DFT results

r²SCAN run on monoclinic Fe2Co2Pt4Ni5 [Cm, #8] finished: V/N = 13 A^3/atom
r2SCANh run on rhombohedral Ga3AlBAs5 [R3m, #160] finished: V/N = 21 A^3/atom
r²SCAN run on tetragonal Ba2GeO4 [I4/mmm, #139] finished: V/N = 15 A^3/atom
rSCAN run on chalcopyrite LiGaTe2 [I-42d, #122] finished: V/N = 30 A^3/atom
MACE-MPA-0 (machine-learned potential) run on tetragonal La2Ni4ZnGa3 [P-4m2, #115], [110] axis strained uniaxially by +1.2% finished: V/N = 18 A^3/atom
MACE-MPA-0 (machine-learned potential) run on cubic MgZnSc4Se8 [F-43m, #216], +0.5% (001) biaxial strain finished: V/N = 25 A^3/atom
r²SCAN run on tetragonal Hf5MnRh4 [P4/mmm, #123] finished: V/N = 17 A^3/atom
SevenNet-l3i5 (machine-learned potential) run on tetragonal LuScH4F2 [I4/mmm, #139] finished: V/N = 17 A^3/atom
r²SCAN run on trigonal Ti2Ir3Ru3 [P-3m1, #164] finished: V/N = 14 A^3/atom
mBEEF run on MgHfPtZn [P42/mmc], +3.6% biaxial strain in the (001) plane finished: V/N = 17 A^3/atom
r²SCAN run on wolframite-type GaTaO4 finished: V/N = 11 A^3/atom
r²SCAN run on BaGaCuS3 [Cmcm] finished: V/N = 21 A^3/atom
PET-OMat-S (machine-learned potential) run on Co3IrNi2 [P2/m] finished: V/N = 12 A^3/atom
rVV10 run on tetragonal CClN [I4mm, #107] finished: V/N = 22 A^3/atom [measured: CClN (Pmmn): volume 21.63 Å³/atom (diffraction)]
PET-OMat-S (machine-learned potential) run on tetragonal Tl2SeCl4Br2 [I4/mmm, #139], -1.5% (001) biaxial strain finished: V/N = 30 A^3/atom
HSE06 run on cubic NaBa2O6At [Fm-3m, #225], [001] axis strained uniaxially by -3.6% finished: V/N = 15 A^3/atom
HSE06+D3 run on cubic He [Fm-3m, #225], at 4 GPa (remark: doubtful: two programs disagree under rVV10) finished: V/N = 8 A^3/atom
SevenNet-0 (machine-learned potential) run on monoclinic Y4Hf3Zr3O18 [Cm, #8] finished: V/N = 14 A^3/atom
r2SCAN+D3(BJ) run on monoclinic ZrTi2Se6 [C2/m, #12], +1% (001) biaxial strain finished: V/N = 24 A^3/atom
r²SCAN run on rhombohedral HgIn4As4S [R3m, #160] finished: V/N = 28 A^3/atom
r²SCAN run on orthorhombic Fe5Sn2Si [Cmmm, #65], [010] axis strained uniaxially by +1.5% (remark: not the ground state; doubtful: it relaxed to a cell whose proportions differ from the given one's by over 8%) finished: V/N = 14 A^3/atom
HSE06+D3 run on monoclinic C18H12 [C2/c, #15], at 1.5 GPa finished: V/N = 9 A^3/atom [measured: C18H12 (C2/c) at ambient pressure: volume 9.49 Å³/atom (125 K, diffraction)]
PBEsol run on FeMn4Ni4 [I4/mmm] (remark: not the ground state; doubtful) finished: V/N = 10 A^3/atom
PBEsol run on tetragonal Ba2HfO4 [I4/mmm, #139], +1% (110) biaxial strain finished: V/N = 16 A^3/atom
r²SCAN run on tetragonal SrPbW2S8 [I-4, #82] finished: V/N = 26 A^3/atom
MS2 run on rutile HfO2 [P4_2/mnm, #136] finished: V/N = 12 A^3/atom [measured: HfO2 (P21/c): volume 11.53 Å³/atom (diffraction)]
rev-vdW-DF2 run on trigonal ZnAl2GeO6 [P-3m1, #164] finished: V/N = 11 A^3/atom
PET-OMat-S (machine-learned potential) run on trigonal Ba2NiAg3Si2 [P3m1, #156], at 4 GPa finished: V/N = 23 A^3/atom
SCC-DFTB (tight binding) run on orthorhombic Ag5Si [Amm2, #38], [100] axis strained uniaxially by +3% finished: V/N = 19 A^3/atom
r2SCAN+rVV10 run on orthorhombic URuB4 [Cmmm, #65], [001] axis strained uniaxially by +2% finished: V/N = 10 A^3/atom
rVV10 run on rhombohedral C3H12AlN [R3m, #160] finished: V/N = 9 A^3/atom
PBEsol run on ZrTiN2 [P3m1] finished: V/N = 11 A^3/atom